Computed values

r2SCAN predicts that Pd3Cu3Sn2 in R-3m has a density of states within about 0.2 eV of the Fermi energy of 0.288 states/eV per atom.
MACE-MPA-0+D3(BJ) (machine-learned potential) predicts that HAlO2 in Pmn21 has a Hill shear modulus of 142.1 GPa, a Young's modulus E in the Hill approximation of 323.2 GPa and an energy relative to the Pnma phase of 17.78 meV/atom. In experiments on it, the shear modulus is 145.2 GPa (single crystal, Brillouin scattering).
PBE+D3(BJ) gives Mo3SnS8 (molybdenum tin sulfide) in #44 ((010) biaxial strain, ε = +0.75%) a largest S–ligand distance in the first coordination shell of 2.586 Å and a lattice strain perpendicular to the (010) planes of -0.368 %.
SevenNet-0 (machine-learned potential) gives Rb2Pt3S4 (rubidium platinum sulfide) in #69 a volume per atom of 27 Å³ per atom. Experimentally, it has a volume of 25.59 Å³/atom (diffraction).
PBEsol predicts that Si6Ge5Sn in P3m1 (+1% uniaxial strain along [0001]) has a mean strain normal to the load axis of -0.195 %.
r2SCAN+D3(BJ) predicts that PbSnAs2 (lead tin arsenide) in #160 has a calculated E_g (direct) of 0.565 eV.
PBE predicts that MgAl2As2 in R-3m has a volume per atom of 22 Å³ per atom.
SCAN predicts that AgSe (silver selenide) in #15 (remark: doubtful: it includes the strain energy of another functional's geometry) has a formation energy from the elements of 0.0 eV per atom.
LDA predicts that CrMn3Te4 in C2/m has a net magnetic moment μ of 0.0 μ_B/atom.
MS2 gives Li2TaAsO6 in #83 (remark: doubtful) a hole effective mass (harmonic mean over directions) of 1.778 m0.
r2SCAN+D3(BJ) predicts that La3Ti3Al2C2 (lanthanum titanium aluminum carbide) in #99 has a volume per atom of 20 Å³ per atom.
PBEsol gives the Th-Ga compound Th2Ga in #140 a density of states within about 0.2 eV of the Fermi energy of 0.938 states/eV per atom.
SevenNet-l3i5 (machine-learned potential) predicts that Sc4In3N7 (scandium indium nitride) in #12 (ε_[010] = -1%, uniaxial) has a volume per atom of 12 Å³ per atom.
PBE predicts that BeFeNi2 in P4/mmm (+2.25% biaxial strain in the (001) plane, other dimensions held) has an average nearest-neighbor distance ⟨d_NN⟩ of 2.353 Å, a min. Fe–1NN distance of 2.552 Å and a largest Fe–ligand distance in the first coordination shell of 2.584 Å.
PBEsol gives YAgO2 in P-6m2 (started as P3m1) (remark: doubtful) a density of states within about 0.2 eV of the Fermi energy of 0.129 states/eV per atom.
PBE gives the Nb-Ni-Al compound NbNiAl2 in #139 a calculated electronic band gap of 0.0 eV.
SevenNet-l3i5 (machine-learned potential) gives NaLi2F3 (sodium lithium fluoride) in #71 (at a pressure of 3 GPa) a volume per atom of 10 Å³ per atom.
r2SCAN gives chalcopyrite CuGaSe2 in I-42d an a of 5.610 Å, a c of 11.10 Å, a mass density of 5.536 g cm⁻³, an average nearest-neighbor distance ⟨d_NN⟩ of 2.415 Å, a min. Ga–1NN distance of 2.432 Å and a largest Ga–ligand distance in the first coordination shell of 2.432 Å. As measured, it has a = 5.612 Å (chalcopyrite) and a density of 5.57 g/cm³ (chalcopyrite, X-ray density, X-ray diffraction).
MACE-MPA-0 (machine-learned potential) predicts that NiVTe4 (nickel vanadium telluride) in #11 (ε_[010] = +2.4%, uniaxial) has an elastic strain energy of 1.494 meV/atom and a σ (uniaxial, tension positive) of 0.811 GPa.
LDA gives the Mn-Pt-Ni compound MnPtNi6 in #123 a net magnetic moment μ of 0.7 μ_B/atom.
LDA gives Ni4Si3Ge in #6 (remark: doubtful: it includes the strain energy of another functional's geometry) a formation energy from the elements of -0.5 eV per atom.
PBEsol predicts that ThPt2Si2 (thorium platinum silicide) in #139 ((100) biaxial strain, ε = -1.2%) has a density of states within about 0.2 eV of the Fermi energy of 0.480 states/eV per atom, an elastic strain energy of 4.854 meV/atom and an avg. in-plane stress (+ = tension) of -3.785 GPa.
MACE-MPA-0 (machine-learned potential) gives cubic perovskite monostrontium ruthenate a lowest optical phonon frequency at Γ (imaginary shown as negative) of 81.06 cm-1.
PET-OMat-S (machine-learned potential) gives a two-dimensional (2D) nanosheet of aluminium nitride (remark: without LO-TO splitting) a highest-frequency Γ mode without LO–TO splitting of 858 cm-1.